crystal & space group & case & theory & remark & result & observed \\
\hline
Ba$_{2}$Hg & #139 & - & rev-vdW-DF2 & - & volume 45.0 Å^3/atom & volume 44.66 Å³/atom (diffraction) \\
D03 triiron silicide & - & -3.6% uniaxial strain along [110] & HSE & doubtful: the reference from which the result counts may be unsound & E(ε) − E(0) -54.73 meV per atom; uniaxial stress (+ tensile, − compressive) 5.324 GPa & - \\
Ba$_{2}$F$_{6}$Mg & #164 & - & WC & - & volume 14.1 Å^3/atom & - \\
BLa$_{2}$ & #166 & - & GGA-PBEsol & - & electronic DOS in a window of about ±0.2 eV centered on the Fermi energy 1.063 states/eV per atom; average Fermi velocity 3.292 10⁵ m/s & - \\